DFT results

When the (110) surface of CuB2O4 (space group I-42d) (ending in O over CuBO, from the bulk band edges) is calculated with HSE, the ionization potential is 8.8 eV.
We ran r²SCAN on the (001) surface plane of tetragonal CdBeS2 (space group I-42d) (Cd (out of CdBe) termination above 2 S, from the bulk band edges) and found that its ionization potential is 5.6 eV.
When the (110) surface plane of tetragonal Cu2MgSnTe4 (space group I-4) (Te termination above CuSn, from the bulk band edges) is calculated with r²SCAN+rVV10, the ionization potential is 5.1 eV.
When the (102) surface plane of keutschite (AgCu2AsS4) (S termination above AgCu2AsS2, from the bulk band edges) is calculated with HSE, the ionization potential is 6.2 eV.
We ran HSE on the (010) surface of Na2H4Te2O7 (space group P-1) (ending in H over H, O, HO and H, from the bulk band edges) and found that its ionization potential is 5.8 eV.
We ran HSE on the (100) surface of Te2SO7 (space group Pmn21) (ending in O over Te, from the bulk band edges) and found that its ionization potential is 7.7 eV.
We ran HSE on the (111) surface of half-Heusler YPdBi (space group F-43m) (ending in Bi over Pd, from the bulk band edges) and found that its ionization potential is 4.7 eV.
We ran HSE on the (10-10) surface plane of 3R beta-CuSCN (space group R3m) (CuSCN termination above CuSCN, from the bulk band edges) and found that its ionization potential is 5.6 eV. When CuSCN (3-layer polytype, R3m) is measured, the ionisation energy is 5.72 eV (film, nanostructure, synchrotron photoemission).
We ran HSE on the (100) surface plane of stibnite Sb2S3 (S termination above Sb, from the bulk band edges) and found that its ionization potential is 5.8 eV.
We ran r²SCAN on the (10-1) surface plane of monoclinic Li3Ba2TaN4 (space group C2/c) (Ba termination above N, from the bulk band edges) and found that its ionization potential is 1.9 eV.
When the (11-1) surface plane of monoclinic AgInTeSe (space group Cc) (Ag termination above Se and Ag, from the bulk band edges) is calculated with r²SCAN+rVV10, the ionization potential is 5.3 eV.
When the (01-15) surface plane of rhombohedral BiSiTe3 (space group R-3) (Te termination above Te, Bi, Si and Te, from the bulk band edges) is calculated with r²SCAN+rVV10, the ionization potential is 5.1 eV.